First-principles data

| formula | symmetry | system | experimental value | theory | result |
|---|---|---|---|---|---|
| Ti2SiMoC4 | P3m1 | ε_biax = -2% in the (0001) plane | - | DFT (r2SCAN) | a-axis lattice constant 3.166 Å; cell length c 22.18 Å; density 4.618 g/cm^3; average nearest-neighbor distance ⟨d_NN⟩ 1.956 Å; min. Mo–1NN distance 1.956 Å; longest center-to-vertex distance in the Mo coordination polyhedron 2.084 Å |
| CuAl2-type iron digermanide | - | -0.75% uniaxial deformation along [001] | unstrained FeGe2 (I4/mcm): a = 5.899, c = 4.941 Å (diffraction); unstrained FeGe2 (tetragonal, I4/mcm): density 7.7 g/cm³ | DFT (r2SCAN) | a-axis lattice constant 5.927 Å; cell length c 4.872 Å; density 7.805 g/cm^3; average nearest-neighbor distance ⟨d_NN⟩ 2.513 Å; min. Fe–1NN distance 2.436 Å; longest center-to-vertex distance in the Fe coordination polyhedron 2.552 Å |